* CdSnSiO5 in No. 15, -2.4% strain along the [001] axis, no transverse cell relaxation: HSEsol theoretical smallest direct gap 4.236 eV
* Ga5P2As3 in No. 8, pressurized to 6 GPa: SCAN+rVV10 theoretical smallest direct gap 1.678 eV; vs experiment: GaAs0.6P0.4 (alloy, F-43m) at ambient pressure: band gap = 1.91 eV (300 K)
* antimony(III) bromide in No. 2, pressurized to 3 GPa: GW (G0W0 from HSE06) theoretical smallest direct gap 3.117 eV
* Cs2SrF4 in No. 139: BLYP theoretical smallest direct gap 5.619 eV
* r-BN in R3m, at 4.5 GPa: DFT-HSE06 theoretical smallest direct gap 6.167 eV; vs experiment: BN (hexagonal (layered), P63/mmc): smallest direct gap = 6.42 eV (film, 300 K, photocurrent excitation spectroscopy)
* Cd3SeTe2 in P63mc: DFT-r2SCAN theoretical smallest direct gap 0.763 eV
* CaMgSe2 in No. 166: DFT-r2SCAN theoretical smallest direct gap 3.442 eV
* K2PbHfTe4 in No. 10: WC theoretical smallest direct gap 0.464 eV
* KNbS2 in P-6m2: HSE03 theoretical smallest direct gap 1.467 eV
* Mg5S2Te3 in No. 119, +3.6% shear deformation between [110] and [001]: DFT-HSE06 theoretical smallest direct gap 3.080 eV
* Sr2H4SeS3 in No. 8, -2% strain applied along the [001] axis: HSE06+D3(BJ) theoretical smallest direct gap 4.429 eV, energy relative to the unstrained cell 0.546 meV/atom, uniaxial stress, positive in tension -0.380 GPa
* magnesium selenate in No. 82: DFT-HSE06 theoretical smallest direct gap 6.212 eV
* PNO in Cc, +1% biaxial strain in the (001) plane: DFT-r2SCAN theoretical smallest direct gap 6.266 eV
* Al2SSe2 in No. 44, fixed Ga2SSe2 cell: DFT-HSE06 theoretical smallest direct gap 3.321 eV
* Pb3Zn2S2Se3 in No. 160: DFT-HSE06 theoretical smallest direct gap 1.246 eV, hole mass (harmonic mean over directions) 0.520 m_e
* Hf3PbO8 in No. 71, -3% equibiaxial strain in (001): DFT-r2SCAN theoretical smallest direct gap 2.497 eV
* 10H-SiC in P3m1, +1% uniaxial strain along [0001], other dimensions held: DFT-HSE06 theoretical smallest direct gap 4.143 eV; vs experiment: unstrained SiC (3C, F-43m): smallest direct gap = 5.8 eV (X5v-X1c critical point transition, assigned with band calculation, reflectivity)
* SnSiO4 in No. 17: DD-PBE0 theoretical smallest direct gap 7.154 eV
* Rb3TaS2Se2 in Fmm2: DFT-HSE06 theoretical smallest direct gap 3.292 eV
* ZrTi2SSe5 in No. 8: DFT-HSE06 (remark: doubtful) theoretical smallest direct gap 0.673 eV
* Sc3GaN4 in No. 139, pressurized to 10 GPa: HSE12s theoretical smallest direct gap 1.733 eV
* BaMg3SnN4 in Cm: DFT-PBEsol theoretical smallest direct gap 1.260 eV
* chromium(VI) fluoride in No. 148, pressurized to 1 GPa: rVV10 theoretical smallest direct gap 1.797 eV
* 2H delafossite silver aluminium oxide, +1% equibiaxial strain in (0001): OFR2 theoretical smallest direct gap 2.722 eV